First-principles data

We ran r2SCAN on ScInN2 in C2/m and found that its average ε∞ is 8.357.

When ordered Sc0.5Al0.5N in P3m1, no. 156 (under 9 GPa pressure) is calculated with LDA, the average ε∞ is 5.922.

We ran PBE on rhombohedral TiBaO3 ((0001)-plane biaxial strain: -1.5%) and found that its average ε∞ is 5.676, its direction-averaged n(0) is 2.382 and its extraordinary minus ordinary refractive index is -0.114. As measured, unstrained TiBaO3 (P4mm) has an electronic permittivity of 5.8 (square of refractive index) and a refractive index of 2.4 (average index). As measured, unstrained TiBaO3 (tetragonal, P4mm) has a size of the birefringence of 0.055 (single crystal, 298 K, negative, n_c - n_a = -0.055).

We ran PBE on Li2SiO3 in Cmc21 and found that its average ε∞ is 2.710 and its direction-averaged n(0) is 1.646. Experiment gives it a refractive index of 1.609 (at 589 nm, greatest principal value).

When hexagonal La2O3 in P-3m1 (-3% biaxial strain in the (0001) plane, other dimensions held) is calculated with PBE, the average ε∞ is 4.847. As measured, unstrained La2O3 (P-3m1) has an electronic permittivity of 4 (refractive index squared).

When AlN in F-43m, no. 216 is calculated with PBE+D3, the average ε∞ is 4.555, the direction-averaged n(0) is 2.134 and the extraordinary minus ordinary refractive index is 0.000. When it is measured, the electronic permittivity is 4.2 (zinc blende). When AlN (P63mc) is measured, the refractive index is 2.15 (infrared).

We ran PBEsol on Tl3AsS3 in R3m (+6.75% shear strain between [0001] and [11-20]) (remark: doubtful) and found that its average ε∞ is 11.44 and its direction-averaged n(0) is 3.382.

We ran PBE+D3(BJ) on Sb2S3 in C2/m, no. 12 (remark: doubtful) and found that its average ε∞ is 13.46 and its direction-averaged n(0) is 3.668. As measured, Sb2S3 (Pnma) has an electronic permittivity of 7.2 (in the basal plane, 320 K, infrared reflectance). As measured, Sb2S3 (amorphous) has a refractive index of 3.148 (at 633 nm, ellipsometry).

We ran PBEsol on AsTaO4 in Cmmm, no. 65 (remark: doubtful) and found that its average ε∞ is 9.744.

When CaFCl in P6_3/mmc, no. 194 ((11-20)-plane biaxial strain: +2%) is calculated with RPBE, the average ε∞ is 2.845 and the direction-averaged n(0) is 1.687. Experimentally, unstrained CaFCl (P4/nmm) has a refractive index of 1.668 (at 589 nm, in the basal plane).

When K2AuAs in Cmcm is calculated with PBEsol (remark: doubtful), the average ε∞ is 7.618 and the direction-averaged n(0) is 2.760.

We ran PBE+D3(BJ) on BeBrF in Ima2, no. 46 and found that its average ε∞ is 2.374 and its direction-averaged n(0) is 1.541.

When anti-K2NiF4-type Ca4Sb2O ((001)-plane biaxial strain: +0.8%) is calculated with PBEsol (remark: doubtful), the average ε∞ is 9.886 and the direction-averaged n(0) is 3.144.

When SnHfO4 in F-43m, no. 216 is calculated with PBEsol, the average ε∞ is 2.293, the direction-averaged n(0) is 1.514 and the extraordinary minus ordinary refractive index is 0.000.

We ran PBE+D3(BJ) on wurtzite GaN in P6_3mc, no. 186 and found that its average ε∞ is 5.758 and its direction-averaged n(0) is 2.400. In the lab, it shows an electronic permittivity of 5.47 and a refractive index of 2.3 (wurtzite, infrared).

When GaNaK2As2 in Ibam, no. 72 ((001)-plane biaxial strain: -3%) is calculated with PBEsol (remark: doubtful), the average ε∞ is 7.707 and the direction-averaged n(0) is 2.776.

When chalcopyrite GaAgS2 in I-42d, no. 122 is calculated with PBE (remark: doubtful), the average ε∞ is 7.224 and the direction-averaged n(0) is 2.688. In the lab, it shows an electronic permittivity of 5.7 (chalcopyrite) and a refractive index of 2.4 (chalcopyrite).

When ordered GaP0.75As0.25 in Amm2, no. 38 (+2.25% uniaxial deformation along [100], cell otherwise fixed) is calculated with PBEsol (remark: doubtful), the average ε∞ is 11.56 and the direction-averaged n(0) is 3.400.

We ran LDA on ordered W0.5Mo0.5S2 in P-6m2, no. 187 (under 1.5 GPa pressure) and found that its average ε∞ is 12.82.

When CuLuNI in P3m1, no. 156 is calculated with PBEsol (remark: doubtful), the average ε∞ is 8.732.

We ran LDA on alpha-PbO2-type MgH2 (initial space group Pca2_1) and found that its average ε∞ is 4.314 and its direction-averaged n(0) is 2.077. In the lab, MgH2 (P42/mnm) shows a refractive index of 1.96 (at 589 nm, greatest principal value).

When wurtzite ZnTe in P6_3mc, no. 186 is calculated with PBE (remark: doubtful), the average ε∞ is 8.784. Measurements on ZnTe (F-43m) find an electronic permittivity of 7.28.

When rock-salt LiBr in Fm-3m, no. 225 is calculated with r2SCAN, the average ε∞ is 3.215, the direction-averaged n(0) is 1.793 and the extraordinary minus ordinary refractive index is 0.000. When it is measured, the electronic permittivity is 3.16 (NaCl structure, 290 K) and the refractive index is 1.778 (cubic, single crystal, at 1000 nm, 298 K).

We ran PBE+D2 on Sr2H2ClBr in P4mm, no. 99 (under 12 GPa pressure) and found that its average ε∞ is 4.232, its direction-averaged n(0) is 2.057 and its extraordinary minus ordinary refractive index is 0.015.

We ran PBE on HfC in P6_3mc, no. 186 (remark: doubtful) and found that its average ε∞ is 14.27.

When rutile TiO2 in P42/mnm is calculated with PBEsol, the average ε∞ is 7.883, the direction-averaged n(0) is 2.808 and the extraordinary minus ordinary refractive index is 0.253. Experiment gives it an electronic permittivity of 7.33 (rutile, low temperature), a refractive index of 2.903 (rutile, at 589 nm, higher of two principal indices) and a size of the birefringence of 0.287 (rutile, at 589 nm).

We ran PBE on CdPbSeTe in P3m1, no. 156 (remark: doubtful) and found that its average ε∞ is 8.191 and its direction-averaged n(0) is 2.862.

We ran PBE on ordered AlSb0.5As0.5 in P-4m2, no. 115 (remark: doubtful) and found that its average ε∞ is 11.06 and its direction-averaged n(0) is 3.326.

When KAgPdBr4 in Pmmm is calculated with PBE (remark: doubtful), the average ε∞ is 3.883.

When BAl2PAs2 in Imm2 is calculated with PBE (remark: doubtful), the average ε∞ is 10.36 and the direction-averaged n(0) is 3.219.

When pyrite-type CdSe2 in Pa-3, no. 205 is calculated with PBEsol (remark: doubtful), the average ε∞ is 12.14 and the direction-averaged n(0) is 3.484.

We ran PBE on Zn2CdMg3Se6 in P3m1, no. 156 ([1-100], [0001] shear strain component = +1.12%) (remark: doubtful) and found that its average ε∞ is 5.947 and its direction-averaged n(0) is 2.439.